| Crystal | Symmetry | System | Functional | Remark | Result | measured |
|---|---|---|---|---|---|---|
| hafnon (hafnium silicate) | - | - | DFT-r2SCAN | - | elastic modulus C44 119.5 GPa; frequency of the highest optical mode at Γ in the computed cell 1032 cm^-1; VRH Poisson's ratio 0.292; v_L (polycrystal) 7.560 km/s; polycrystalline transverse sound velocity 4.099 km/s; elastic Debye temperature θ_D 618.2 K | - |
| CaPt3B | P-6m2, #187 | - | MACE-MPA-0 (machine-learned potential) | - | elastic modulus C44 21.88 GPa; VRH Poisson's ratio 0.355 | - |
| Ca2MgO3 | P-3m1, #164 | - | rigid-ion Morse (force field) | - | elastic modulus C44 86.48 GPa; VRH Poisson's ratio 0.290; v_L (polycrystal) 7.899 km/s; polycrystalline transverse sound velocity 4.292 km/s; elastic Debye temperature θ_D 618.7 K | - |
| ScNbP2 | R-3m, #166 | - | MACE-MPA-0 (machine-learned potential) | - | elastic modulus C44 112.0 GPa; VRH Poisson's ratio 0.201; v_L (polycrystal) 6.894 km/s; polycrystalline transverse sound velocity 4.216 km/s; elastic Debye temperature θ_D 540.0 K | - |
| Ba3Al2MoO9 | P-3m1, #164 | - | PET-MAD-S 1.6+D3(BJ) (machine-learned potential) | - | elastic modulus C44 61.89 GPa; frequency of the highest optical mode at Γ in the computed cell 746.7 cm^-1; VRH Poisson's ratio 0.291; v_L (polycrystal) 6.242 km/s; polycrystalline transverse sound velocity 3.388 km/s; elastic Debye temperature θ_D 488.5 K | - |
| AgGaSiSe4 | I-4, #82 | - | PET-OMAD-S (machine-learned potential) | - | elastic modulus C44 25.73 GPa; VRH Poisson's ratio 0.288; v_L (polycrystal) 3.419 km/s; polycrystalline transverse sound velocity 1.866 km/s; elastic Debye temperature θ_D 213.0 K | - |
| ZrRuSn | P-62m, #189 | - | PET-OMat-S (machine-learned potential) | - | elastic modulus C44 85.82 GPa; VRH Poisson's ratio 0.321; v_L (polycrystal) 5.020 km/s; polycrystalline transverse sound velocity 2.580 km/s; elastic Debye temperature θ_D 322.1 K | - |
| Cd2Hg5Te7 | R3m, #160 | - | MACE-MPA-0 (machine-learned potential) | - | elastic modulus C44 11.58 GPa; VRH Poisson's ratio 0.332; v_L (polycrystal) 2.826 km/s; polycrystalline transverse sound velocity 1.417 km/s; elastic Debye temperature θ_D 142.1 K | - |
| Ga2BSb3 | P3m1, #156 | - | PET-OMAD-S (machine-learned potential) | - | elastic modulus C44 27.34 GPa; VRH Poisson's ratio 0.278; estimated Vickers hardness (empirical correlation) 4.733 GPa; v_L (polycrystal) 4.197 km/s; polycrystalline transverse sound velocity 2.329 km/s; elastic Debye temperature θ_D 265.2 K | - |
| delta′-NbN | P63/mmc | at 10 GPa | PET-OMAD-S (machine-learned potential) | - | elastic modulus C44 213.9 GPa; VRH Poisson's ratio 0.267; v_L (polycrystal) 8.193 km/s; polycrystalline transverse sound velocity 4.621 km/s; elastic Debye temperature θ_D 707.6 K | NbN (hexagonal epsilon-NbN, P63/mmc) at ambient pressure: Poisson's ratio 0.272 (ceramic, 300 K, ultrasonic interferometry), longitudinal speed of sound 8.77 km/s (ceramic, 300 K, ultrasonic interferometry), transverse speed of sound 4.91 km/s (ceramic, 300 K, ultrasonic interferometry), Debye temperature 738 K (ceramic, 300 K, from elastic constants, ultrasonic interferometry) |
| Hf3NbRh2 | P4/mmm, #123 | - | PET-MAD-S 1.6 (machine-learned potential) | - | elastic modulus C44 58.77 GPa; VRH Poisson's ratio 0.357 | - |
| CaZn4 | I4/mmm, #139 | - | PET-MAD-S 1.6 (machine-learned potential) | doubtful: it relaxed to a cell whose proportions differ from the given one's by over 8% | elastic modulus C44 31.15 GPa; VRH Poisson's ratio 0.305; v_L (polycrystal) 4.066 km/s; polycrystalline transverse sound velocity 2.152 km/s; elastic Debye temperature θ_D 271.3 K | - |
| InGa6N7 | R3m, #160 | - | PET-OMAD-S (machine-learned potential) | - | elastic modulus C44 74.77 GPa; VRH Poisson's ratio 0.277; estimated Vickers hardness (empirical correlation) 13.34 GPa; v_L (polycrystal) 6.763 km/s; polycrystalline transverse sound velocity 3.754 km/s; elastic Debye temperature θ_D 544.5 K | - |
| LiLaScCd | F-43m, #216 | - | DFT-HSE06 | - | elastic modulus C44 28.69 GPa; VRH Poisson's ratio 0.298; v_L (polycrystal) 3.883 km/s; polycrystalline transverse sound velocity 2.081 km/s; elastic Debye temperature θ_D 233.2 K | - |
| BeHgZn3S5 | R3m, #160 | - | PET-OMat-S+D3(BJ) (machine-learned potential) | - | elastic modulus C44 25.97 GPa; VRH Poisson's ratio 0.322; v_L (polycrystal) 4.851 km/s; polycrystalline transverse sound velocity 2.486 km/s; elastic Debye temperature θ_D 308.1 K | - |
| Y3AgAl3Si2 | P-62m, #189 | - | PET-OMat-S (machine-learned potential) | - | elastic modulus C44 68.32 GPa; VRH Poisson's ratio 0.260; v_L (polycrystal) 5.704 km/s; polycrystalline transverse sound velocity 3.248 km/s; elastic Debye temperature θ_D 396.1 K | - |
| Ti2C | R-3m | - | PET-OMAD-S (machine-learned potential) | - | elastic modulus C44 24.82 GPa; VRH Poisson's ratio 0.309; v_L (polycrystal) 6.618 km/s; polycrystalline transverse sound velocity 3.480 km/s; elastic Debye temperature θ_D 493.5 K | - |
| PbGe2Si5 | R3m, #160 | - | SevenNet-l3i5 (machine-learned potential) | - | elastic modulus C44 25.35 GPa; VRH Poisson's ratio 0.304; v_L (polycrystal) 4.853 km/s; polycrystalline transverse sound velocity 2.573 km/s; elastic Debye temperature θ_D 297.3 K | - |
| NbCuIn2 | P4/mmm, #123 | - | MACE-MPA-0 (machine-learned potential) | - | elastic modulus C44 83.80 GPa; VRH Poisson's ratio 0.285; v_L (polycrystal) 4.793 km/s; polycrystalline transverse sound velocity 2.630 km/s; elastic Debye temperature θ_D 332.7 K | - |
| Zr2Ge | P4/nmm | - | PET-MAD-S 1.6 (machine-learned potential) | - | elastic modulus C44 48.64 GPa; VRH Poisson's ratio 0.334 | - |
| ZrCuAl2 | P4/mmm, #123 | - | PET-OMat-S (machine-learned potential) | - | elastic modulus C44 83.55 GPa; VRH Poisson's ratio 0.245; v_L (polycrystal) 6.153 km/s; polycrystalline transverse sound velocity 3.574 km/s; elastic Debye temperature θ_D 464.2 K | - |
| Y3Co2Zn | P4/mmm, #123 | - | MACE-MPA-0 (machine-learned potential) | - | elastic modulus C44 35.34 GPa; VRH Poisson's ratio 0.290; v_L (polycrystal) 4.569 km/s; polycrystalline transverse sound velocity 2.484 km/s; elastic Debye temperature θ_D 302.9 K | - |
| ScNi2Al | P63/mmc, #194 | - | MACE-MPA-0 (machine-learned potential) | - | elastic modulus C44 52.12 GPa; VRH Poisson's ratio 0.299; v_L (polycrystal) 5.934 km/s; polycrystalline transverse sound velocity 3.180 km/s; elastic Debye temperature θ_D 431.7 K | - |
| calcium cyanamide | R-3m, #166 | - | DFT-r2SCAN | - | elastic modulus C44 5.47 GPa; frequency of the highest optical mode at Γ in the computed cell 2104 cm^-1; VRH Poisson's ratio 0.386 | - |